{"formula": "GaAl3Sb4", "sg": "P-43m", "xc": "DD-RSH-CAM with spin-orbit coupling", "calculated band-gap energy [eV]": 1.01}
{"formula": "TiSi6(BH4)4F24", "sg": "R3", "xc": "HSE06", "calculated band-gap energy [eV]": 5.54}
{"formula": "MgZnAl2GeTe3", "sg": "Pc", "xc": "DD-r²SCANH with spin-orbit coupling", "calculated band-gap energy [eV]": 2.05}
{"formula": "GaAlF6", "sg": "Fm-3m", "xc": "HSE06", "calculated band-gap energy [eV]": 8.51}
{"formula": "Ba2Cu2ThS5", "sg": "C2/m", "xc": "an optimally tuned hybrid with spin-orbit coupling", "calculated band-gap energy [eV]": 2.18, "observed": "band gap = 1.86 eV (single crystal, single-crystal optical measurement)"}
{"formula": "Li2SiSe3", "sg": "Cmc2_1", "xc": "HSE06", "calculated band-gap energy [eV]": 3.28}
{"formula": "Mg2Be8C5", "sg": "I4/mmm", "xc": "HSE06", "calculated band-gap energy [eV]": 1.92}
{"formula": "Rb2SrSnO4", "sg": "I-4", "xc": "HSE06", "calculated band-gap energy [eV]": 4.10}
{"formula": "BaSrNiWO6", "sg": "F-43m", "xc": "HSE06", "calculated band-gap energy [eV]": 4.61}
{"formula": "Ti9Ta7N24", "sg": "R-3", "xc": "r2SCAN", "calculated band-gap energy [eV]": 0.00}
{"formula": "KGd2YO4I2", "sg": "P4/mmm", "xc": "HSE06", "calculated band-gap energy [eV]": 3.38}
{"formula": "K2Sr8Te9", "sg": "R-3m", "xc": "G0W0 with spin-orbit coupling", "calculated band-gap energy [eV]": 3.09}